Simulation summary

r2SCAN meta-GGA gives Ba13Ta16O48 (P-6m2, hexagonal) a calculated band gap of 0.0 eV.
r2SCAN meta-GGA gives Ca2SeS (Pmmn, orthorhombic) a calculated band gap of 2.8 eV.
r2SCAN meta-GGA gives Sr4Bi2O (P21/c) a calculated band gap of 1.0 eV.
HSE06 hybrid DFT gives Ba2LaSF5 (P4/nmm, tetragonal) a calculated band gap of 3.0 eV.
G0W0 with spin-orbit coupling predicts that HgMo2Te4 (R-3m) has a calculated band gap of 1.2 eV.
HSE06 hybrid DFT predicts that SnAsBr (I4_1/a, tetragonal) has a calculated band gap of 1.5 eV.
HSE06 hybrid DFT predicts that Eu3ClF6 (P6_3/m, hexagonal) has a calculated band gap of 0.0 eV.
HSE06 hybrid DFT predicts that PbBi7V8O32 (P1, triclinic) has a calculated band gap of 2.0 eV.
HSE06 hybrid DFT predicts that CdIn2SiP4 (Pmn2_1, orthorhombic) has a calculated band gap of 2.1 eV.
r2SCAN+rVV10 gives Pb3Ti2W2O13 (Fmm2, orthorhombic) a calculated band gap of 1.1 eV.
HSE06 hybrid DFT predicts that GdAg14Cd6InSn6Te14Se14 (P1) has a calculated band gap of 0.6 eV.
HSE06 hybrid DFT predicts that SrPdO3 (Pnma, orthorhombic) has a calculated band gap of 1.3 eV.
HSE06 hybrid DFT predicts that La3BiMgO4 (I4mm, tetragonal) has a calculated band gap of 0.8 eV.
r2SCAN meta-GGA gives D019 Co3Pt (P63/mmc) a calculated band gap of 0.0 eV.
HSE06 hybrid DFT gives MgZnF4 (Cmmm, orthorhombic) a calculated band gap of 7.5 eV.
In the lab, FeGaO3 (Pna21) shows a band gap of 2.7 eV (approximate value, photocatalyst sample). HSE06 hybrid DFT gives gallium ferrite (C2/m, monoclinic) a calculated band gap of 3.8 eV.
HSE06 hybrid DFT gives MgZn2WO6 (R3) a calculated band gap of 4.2 eV.
HSE06 hybrid DFT gives MgCdBe2S4 (Pc, monoclinic) a calculated band gap of 4.1 eV.
r2SCAN+rVV10 predicts that MgGa2Te4 (R-3m, rhombohedral) has a calculated band gap of 0.3 eV.
r2SCAN+rVV10 predicts that LaCuTeS (P21/c) has a calculated band gap of 0.7 eV.
HSE06 hybrid DFT predicts that GdGe26Si26Bi (R3m, rhombohedral) has a calculated band gap of 0.7 eV.
Measurements on CuScO2 (3-layer polytype, R-3m) find an optical gap of 3.88 eV (powder, UV-vis absorption spectra). HSE06 hybrid DFT gives hexagonal delafossite copper scandium oxide a calculated band gap of 3.7 eV.
HSE06 hybrid DFT gives MgHfO3 (R-3) a calculated band gap of 6.8 eV.
HSE06 hybrid DFT predicts that K24Mg3AlI32 (Fm-3m, cubic) has a calculated band gap of 1.4 eV.
HSE06 hybrid DFT gives Gd3H2C3O11 (P3, trigonal) a calculated band gap of 6.0 eV.
As measured, Mg3P2 (Ia-3) has a band gap of 1.6 eV (approximate value). HSE06 hybrid DFT predicts that Mg3P2 (P42/nmc) has a calculated band gap of 2.1 eV.
HSE06 hybrid DFT predicts that Ca7LaW7SbO32 (P-4, tetragonal) has a calculated band gap of 5.2 eV.
HSE06 hybrid DFT gives Gd3AlO6 (Cmc21) a calculated band gap of 5.8 eV.
HSE06 hybrid DFT predicts that Ca4MgTe2S3 (R-3m, rhombohedral) has a calculated band gap of 1.9 eV.
r2SCAN meta-GGA gives YPd (Pm-3m) a calculated band gap of 0.0 eV.
HSE06 hybrid DFT predicts that SrLaAlVO6 (I-4, tetragonal) has a calculated band gap of 2.5 eV.
HSE06 hybrid DFT predicts that Rh2Si3Te3 (Pc) has a calculated band gap of 0.3 eV.